## Mg3HgO4 (space group P-43m)
vdW-DF3-opt1 results
K0: 113 GPa

## YNbO4 (yttrium niobate) (space group I41/amd, no. 141)
r²SCAN results
cell volume per atom: 14.6 Å³/atom
experiment: YNbO4 (C2/c): volume 12.22 Å³/atom (diffraction)

## MgGa2HfO6 (space group R3, no. 146), +2.4% uniaxial strain along [11-20], other dimensions held
HSE results
calculated lowest direct band-gap energy E_dir: 5.211 eV

## CuGaC4P4 (space group P-43m, no. 215)
GGA-PBEsol results
electron effective mass: 1.39 m₀